crystal & space group & functional & shear modulus [GPa] & Young's modulus [GPa] & Poisson ratio & density [g/cm³] & hydrostatic bulk modulus [GPa] & universal anisotropy index & observed \\
\hline
Ni$_{2}$TaTe$_{2}$ & Pnma & r2SCAN+rVV10 & 28.2 & 72.0 & 0.28 & 9.30 & 40.0 & 3.8 & - \\
YbNi2B2C & I4/mmm & r2SCAN & 85.9 & 223 & 0.30 & 8.50 & 184 & 0.43 & - \\
Co$_{2}$SiP$_{4}$O$_{14}$ & C2/c & r2SCAN+U & 47.7 & 118 & 0.23 & 3.27 & 70.8 & 0.31 & - \\
beta-Rb$_{2}$C$_{2}$O$_{4}$ & - & r2SCAN & 11.5 & 30.9 & 0.34 & 3.35 & 31.4 & 3.0 & - \\
ZnAg$_{2}$ & C2/m & r2SCAN & 23.9 & 66.5 & 0.39 & 9.64 & 103 & 5.1 & - \\
TlRb$_{4}$Br$_{5}$ & I4/m & r2SCAN+rVV10 & 7.3 & 19.1 & 0.31 & 4.01 & 16.9 & 5.1 & - \\
MoCr$_{3}$Se$_{8}$ & Pm & r2SCAN+rVV10 & 25.0 & 62.3 & 0.24 & 6.04 & 32.9 & 3.4 & - \\
BaMg8Ag4 & I4/mmm & r2SCAN & 15.4 & 41.8 & 0.35 & 4.41 & 48.0 & 2.8 & - \\
La8GaAl7O24 & Pm-3m & r2SCAN & 140 & 343 & 0.23 & 6.64 & 211 & 0.17 & - \\
Ga$_{3}$Sr$_{4}$ & P-3 & r2SCAN & 12.1 & 31.3 & 0.29 & 3.90 & 25.1 & 0.73 & - \\
BaHfAs$_{2}$O$_{8}$ & P-3 & r2SCAN & 29.0 & 68.4 & 0.18 & 5.30 & 34.6 & 0.93 & - \\
rock-salt TmAs & Fm-3m & r2SCAN & 63.0 & 152 & 0.21 & 8.66 & 86.9 & 0.42 & - \\
NiAs-type NiSb & - & r2SCAN & 59.0 & 153 & 0.30 & 8.75 & 125 & 0.13 & density 8.23 g/cm³ (hexagonal) \\
RuFe$_{2}$ScC & P4/mmm & r2SCAN & 90.7 & 232 & 0.28 & 7.21 & 174 & 0.57 & - \\
IrRh$_{3}$La$_{2}$Ge$_{4}$ & P-4m2 & r2SCAN & 51.9 & 139 & 0.34 & 9.54 & 145 & 0.11 & - \\
PtAlGe & F-43m & r2SCAN & 31.1 & 86.7 & 0.40 & 9.40 & 139 & 0.25 & - \\
TlCuZrSe3 & Cmcm & r2SCAN & 22.8 & 57.6 & 0.26 & 6.84 & 37.8 & 2.0 & - \\
Zr2NbRu & P4/mmm & r2SCAN & 60.2 & 159 & 0.32 & 8.29 & 148 & 0.18 & - \\
Pd4GeSi3 & Pm & r2SCAN & 62.8 & 166 & 0.32 & 8.00 & 154 & 1.1 & - \\
EuIrIn4 & Cmcm & r2SCAN & 31.1 & 81.1 & 0.30 & 9.38 & 68.2 & 0.68 & - \\
RbCdI$_{3}$·H$_{2}$O & Cc & r2SCAN+rVV10 & 4.7 & 12.6 & 0.34 & 4.21 & 12.7 & 0.76 & density 3.9 g/cm³ (single crystal, measured density) \\
MnNi$_{4}$Y & #65 & r2SCAN & 69.8 & 180 & 0.29 & 7.52 & 143 & 0.22 & - \\
Nb$_{2}$TaSi$_{2}$ & P4/mbm & r2SCAN & 127 & 318 & 0.25 & 8.91 & 210 & 0.08 & - \\
Al$_{4}$GaIr & I4$_{1}$/amd & r2SCAN & 51.8 & 133 & 0.29 & 5.86 & 104 & 0.34 & - \\
W$_{4}$ZnCu$_{3}$O$_{16}$ & P1 & r2SCAN & 55.9 & 146 & 0.30 & 7.80 & 96.8 & 1.7 & - \\
zircon-type LuPO4 & I41/amd & r2SCAN & 75.7 & 197 & 0.30 & 6.52 & 158 & 2.4 & shear modulus 73.3 GPa (Hill average of elastic constants measured by Brillouin scattering), Young's modulus 192.1 GPa (Hill average of elastic constants measured by Brillouin scattering), Poisson's ratio 0.31 (Hill average of elastic constants measured by Brillouin scattering), density 6.53 g/cm³, bulk modulus 169.3 GPa (Hill average of elastic constants measured by Brillouin scattering) \\
Ni$_{9}$Fe$_{2}$Mo & P4/mmm & r2SCAN & 101 & 264 & 0.30 & 9.17 & 224 & 0.62 & - \\
AlPt$_{2}$Ba & Pmmn & r2SCAN & 25.0 & 66.7 & 0.34 & 9.68 & 67.2 & 1.0 & - \\
Bi$_{2}$PtRuZr$_{2}$ & I-42d & r2SCAN & 55.5 & 146 & 0.32 & 11.1 & 135 & 0.01 & - \\
C14 Os$_{2}$Yb & - & r2SCAN & 52.8 & 147 & 0.39 & 17.6 & 216 & 0.06 & - \\
C10H8CdClN3O2 & P-1 & r2SCAN+rVV10 & 4.0 & 10.8 & 0.34 & 2.13 & 10.5 & 6.7 & - \\
PtTa$_{2}$Ti & P4$_{2}$/mmc & r2SCAN & 117 & 299 & 0.27 & 15 & 220 & 0.39 & - \\